Formula  Space group  System  experiment  Functional  Remark  Calculated smallest direct gap [eV]
gamma-GaSe  R3m  +3% biaxial strain in the (0001) plane  unstrained GaSe (R3m): band gap = 2.0 eV  PBE+D3(BJ)  doubtful: the gap is so narrow that the bands may be crossed or inverted  0.130